L10 MnPd (No. 123) / TM / mean atomic volume: 14.4 Å3/atom [expt.: volume = 14.84 Å³/atom (diffraction)]
HfSi₃O₈ (No. 12) / LAK / mean atomic volume: 8.9 Å3/atom
Heusler FeCo2In (Fm-3m) / PET-OMat-S (machine-learned potential) / mean atomic volume: 13.3 Å3/atom [expt.: volume = 11.67 Å³/atom (diffraction)]
RuZnGa₂ intermetallic (No. 123) / GGA-PBEsol / mean atomic volume: 13.9 Å3/atom
BaCuSn intermetallic (No. 129) / PET-OMat-S (machine-learned potential) / mean atomic volume: 29.3 Å3/atom
scheelite-type BaMoO4 (I41/a) / DFT-LDA / mean atomic volume: 15.7 Å3/atom [expt.: volume = 16.67 Å³/atom (298 K, diffraction)]
Zr₂Nb₂CB₃ (No. 65) / GGA-PBEsol / mean atomic volume: 12.7 Å3/atom
Hf₂SnSSe₅ (No. 156) / rVV10 / mean atomic volume: 25.8 Å3/atom
InGa4Sb5 (I-4) / PET-OMAD-S (machine-learned potential) / mean atomic volume: 29.7 Å3/atom
Al₃As₂Sb (No. 186) / PET-OMat-S (machine-learned potential) / mean atomic volume: 25.7 Å3/atom
TiNbMoAl (P4mm) / AM05 / mean atomic volume: 16.1 Å3/atom
Mg2BrI3 (Pm), +1.5% uniaxial strain along [010] / r2SCAN+D3(BJ) / mean atomic volume: 32.9 Å3/atom